Computed values

| formula | space group | system | functional | calculated smallest direct gap [eV] | measured |
|---|---|---|---|---|---|
| defect chalcopyrite ZnGa₂Te₄ | I4̄, No. 82 | - | HSE06@PBE | 1.856 | band gap = 1.35 eV (defect chalcopyrite, 298 K) |
| Y₂OTe₂ | P6̄m2, No. 187 | +2% uniaxial strain along [0001], other dimensions held | HSE06 hybrid DFT | 1.384 | - |
| Sn₂CSiO₈ | C2, No. 5 | +3% biaxial strain in the (100) plane, other dimensions held | DFT (PBE) | 2.473 | - |
| Ge₃HfF₁₀ | Pmmm, No. 47 | on the lattice of Sn3HfF10 | HSE06@PBE | 4.519 | - |
| ordered Sc₀.₅In₀.₅N | P4/mmm, No. 123 | - | HSE06 hybrid DFT | 1.835 | - |
| AuAsP₂O₇ | C2, No. 5 | - | DFT (PBEsol) | 2.360 | - |
| fluorite-type SrCl₂ | Fm3̄m, No. 225 | +2% biaxial strain in the (001) plane | GW (G0W0@PBE) | 7.729 | unstrained SrCl2 (Fm-3m): band gap = 7.5 eV |
| BiSbS₃ | Cc, No. 9 | - | HSE06@PBE | 2.256 | - |
| GaAlN2 | Pmn21 | +3% biaxial strain in the (100) plane, other dimensions held | PBE0@PBE | 4.282 | - |
| InGaSe2 | - | sheet | HSE06@PBE | 2.151 | - |
| barium zirconium tin oxide Ba₂ZrSnO₆ | Fm3̄m, No. 225 | +2.4% shear strain between [001] and [110] | rev-vdW-DF2 | 4.159 | unstrained BaZr0.5Sn0.5O3 (alloy, Pm-3m): band gap = 4.2 eV (UV-vis diffuse reflectance at room temperature) |
| KNbCl6 | F-43m | +2.4% biaxial strain in the (001) plane | PBE+D3(BJ) | 2.047 | - |